Simulation summary

| Crystal | Symmetry | Case | Functional | Result | experiment |
|---|---|---|---|---|---|
| Na3TlBr4 | R-3m | - | r²SCAN+rVV10 | cell volume per atom 28.0 Å3/atom | - |
| Ba2ReO5 | Cmcm | no spin | GGA-PBE | cell volume per atom 17.5 Å3/atom | Ba2ReO5 (Pnma): volume 15.08 Å³/atom (diffraction) |
| Ca4MnO5 | P4/nmm | - | r²SCAN+U | magnetic moment per atom 0.00 μB/atom | - |
| Bi2S3 | R-3m | - | HSE06+D3 | theoretical band-gap energy 1.11 eV | Bi2S3 (phase not stated): band gap 1.3 eV (direct, approximate) |